When ordered Hf₀.₅Zr₀.₅N (P4/mmm) is calculated with LAK, the average DOS within approximately ±0.4 eV of the Fermi level is 0.305 states/eV per atom.
We ran GGA-PBEsol on HfV2B6 (R-3m) and found that its average DOS within approximately ±0.4 eV of the Fermi level is 0.397 states/eV per atom, its G_Hill is 232.5 GPa, its E_Hill is 545.8 GPa, its maximum zone-centre vibrational frequency of the computational cell is 940.9 cm⁻¹, its ΔH_mix relative to HfB₂ (P6/mmm) and VB₂ (P6/mmm) is 79.02 meV atom⁻¹ and its isotropic Poisson ratio (VRH) is 0.174.
We ran GGA-PBEsol on Lu2HfB6 (R-3m) and found that its average DOS within approximately ±0.4 eV of the Fermi level is 0.233 states/eV per atom, its ΔH_mix relative to LuB₂ (P6/mmm) and HfB₂ (P6/mmm) is 1.568 meV atom⁻¹, its G_Hill is 210.9 GPa, its E_Hill is 475.9 GPa, its maximum zone-centre vibrational frequency of the computational cell is 762.5 cm⁻¹ and its isotropic Poisson ratio (VRH) is 0.128.
We ran r²SCAN on BaSr (Pm-3m) and found that its average DOS within approximately ±0.4 eV of the Fermi level is 1.376 states/eV per atom.
We ran r²SCAN on Au₄BiPb (F4̄3m) and found that its average DOS within approximately ±0.4 eV of the Fermi level is 0.306 states/eV per atom and its ΔH_mix relative to Au₂Pb (Fd3̄m) and Au₂Bi (Fd3̄m) is -8.023 meV atom⁻¹.
We ran LDA on rock-salt YS and found that its average DOS within approximately ±0.4 eV of the Fermi level is 0.407 states/eV per atom.
We ran PW91 on Cu (Fm3̄m) and found that its average DOS within approximately ±0.4 eV of the Fermi level is 0.322 states/eV per atom.
We ran GGA-PBE on IrRh (P4/mmm) and found that its average DOS within approximately ±0.4 eV of the Fermi level is 1.228 states/eV per atom and its mixing energy relative to Ir and Rh in the Fm3̄m structure is -12.66 meV atom⁻¹.
When Mg6CdIn (P-6m2) is calculated with SCAN, the average DOS within approximately ±0.4 eV of the Fermi level is 0.362 states/eV per atom and the ΔH_mix relative to Mg₃Cd (P63/mmc) and Mg₃In (P63/mmc) is 5.140 meV atom⁻¹.
We ran GGA-PBEsol on rock-salt ZrN and found that its average DOS within approximately ±0.4 eV of the Fermi level is 0.327 states/eV per atom, its G_Hill is 159.1 GPa, its E_Hill is 399.0 GPa, its second-order elastic constant C11 is 579.8 GPa, its second-order elastic constant C12 is 115.4 GPa and its second-order elastic constant C44 is 123.0 GPa. Experimentally, it has a shear modulus of 160 GPa, a Young's modulus of 500 GPa (cubic), a C11 of 471 GPa (rock salt), a C12 of 88 GPa (295 K, neutron scattering) and a C44 of 138 GPa (rock salt).
When MgPb3S4 (Pm-3m) is calculated with GGA-PBEsol, the average DOS within approximately ±0.4 eV of the Fermi level is 0.033 states/eV per atom, the G_Hill is 34.48 GPa, the E_Hill is 87.28 GPa, the maximum zone-centre vibrational frequency of the computational cell is 155.6 cm⁻¹, the isotropic Poisson ratio (VRH) is 0.266 and the speed of sound (longitudinal, polycrystalline) is 4.026 km s⁻¹.
When AlCu (P4/mmm) is calculated with GGA-PBE, the average DOS within approximately ±0.4 eV of the Fermi level is 0.309 states/eV per atom.
We ran GGA-PBEsol on Ni3OsAl4 (Im-3m) and found that its average DOS within approximately ±0.4 eV of the Fermi level is 0.406 states/eV per atom, its G_Hill is 85.84 GPa, its E_Hill is 224.3 GPa, its maximum zone-centre vibrational frequency of the computational cell is 410.9 cm⁻¹, its ΔH_mix relative to OsAl (Pm3̄m) and NiAl (Pm3̄m) is -13.03 meV atom⁻¹ and its isotropic Poisson ratio (VRH) is 0.306.
When Nb₃Mo (Fm3̄m) is calculated with r²SCAN, the average DOS within approximately ±0.4 eV of the Fermi level is 0.969 states/eV per atom.
When B1 InN is calculated with GGA-PBE, the average DOS within approximately ±0.4 eV of the Fermi level is 0.042 states/eV per atom.
When AlB₂ (P6/mmm) is calculated with LDA, the average DOS within approximately ±0.4 eV of the Fermi level is 0.127 states/eV per atom.
When ThCr2Si2-type ScCo₂Si₂ is calculated with LDA, the average DOS within approximately ±0.4 eV of the Fermi level is 0.520 states/eV per atom.
We ran LDA (VWN) on WAl₅ (P6₃22) and found that its average DOS within approximately ±0.4 eV of the Fermi level is 0.186 states/eV per atom.
We ran LDA on BaHg (R3̄m) and found that its average DOS within approximately ±0.4 eV of the Fermi level is 0.721 states/eV per atom.
When BaPd₂As₂ (Fmmm) is calculated with GGA-PBEsol, the average DOS within approximately ±0.4 eV of the Fermi level is 0.481 states/eV per atom and the maximum zone-centre vibrational frequency of the computational cell is 182.4 cm⁻¹.
We ran GGA-PBEsol on B2 ScAg (Pm3̄m) and found that its average DOS within approximately ±0.4 eV of the Fermi level is 1.037 states/eV per atom, its G_Hill is 32.51 GPa, its E_Hill is 87.23 GPa, its second-order elastic constant C11 is 115.5 GPa, its second-order elastic constant C12 is 80.01 GPa and its second-order elastic constant C44 is 48.74 GPa.
When CsCl-type RuSi (Pm3̄m) is calculated with LDA, the average DOS within approximately ±0.4 eV of the Fermi level is 0.148 states/eV per atom.
We ran LDA on Ta₃Sb (Pm3̄n) and found that its average DOS within approximately ±0.4 eV of the Fermi level is 0.505 states/eV per atom.
When body-centered cubic V is calculated with LDA, the average DOS within approximately ±0.4 eV of the Fermi level is 1.523 states/eV per atom.
We ran r²SCAN on W (Im3̄m) and found that its average DOS within approximately ±0.4 eV of the Fermi level is 0.433 states/eV per atom.
We ran GGA-PBEsol on Na (Im3̄m) and found that its average DOS within approximately ±0.4 eV of the Fermi level is 0.465 states/eV per atom, its G_Hill is 2.68 GPa, its E_Hill is 7.26 GPa, its second-order elastic constant C11 is 8.88 GPa, its second-order elastic constant C12 is 7.83 GPa and its second-order elastic constant C44 is 6.64 GPa. In experiments on it, the shear modulus is 2.1 GPa (Voigt-Reuss-Hill average of measured elastic constants), the Young's modulus is 6.8 GPa (bcc, 298 K), the C11 is 7.3 GPa (300 K), the C12 is 6.3 GPa (single crystal, 298 K) and the C44 is 4.3 GPa (bcc, single crystal).
When YTl (R3̄m) is calculated with GGA-PBEsol, the average DOS within approximately ±0.4 eV of the Fermi level is 0.684 states/eV per atom, the G_Hill is 20.62 GPa, the E_Hill is 55.72 GPa, the second-order elastic constant C11 is 104.0 GPa, the second-order elastic constant C12 is 47.78 GPa and the second-order elastic constant C13 is 36.49 GPa.
When Ag3Rh (Pm-3m) is calculated with GGA-PBEsol, the average DOS within approximately ±0.4 eV of the Fermi level is 0.735 states/eV per atom, the maximum zone-centre vibrational frequency of the computational cell is 201.8 cm⁻¹ and the mixing energy relative to Rh and Ag in the Fm3̄m structure is 237.7 meV atom⁻¹.
We ran GGA-PBEsol on RuAl (R3̄m) and found that its average DOS within approximately ±0.4 eV of the Fermi level is 0.729 states/eV per atom, its G_Hill is 114.0 GPa, its E_Hill is 291.6 GPa, its second-order elastic constant C11 is 385.2 GPa, its second-order elastic constant C12 is 145.3 GPa and its second-order elastic constant C13 is 130.1 GPa. In the lab, RuAl (Pm-3m) shows a shear modulus of 106 GPa (polycrystal, experimental column of Table 8) and a Young's modulus of 271 GPa (polycrystal, experimental column of Table 8).
When OsP₂ (Immm) is calculated with r²SCAN, the average DOS within approximately ±0.4 eV of the Fermi level is 0.425 states/eV per atom, the Drude ħω_p (rms average over x, y and z) is 7.039 eV and the mean ρ_0 × λ over crystal directions is 9.480 10⁻¹⁶ Ω m².
We ran LDA on Rh₂AlZn (P4/mmm) and found that its average DOS within approximately ±0.4 eV of the Fermi level is 0.319 states/eV per atom and its ΔH_mix relative to RhZn (Pm3̄m) and RhAl (Pm3̄m) is -49.75 meV atom⁻¹.
When CoRuAl₂ (P4/mmm) (m/n superlattice, m = 2, n = 2) is calculated with LDA, the average DOS within approximately ±0.4 eV of the Fermi level is 0.581 states/eV per atom.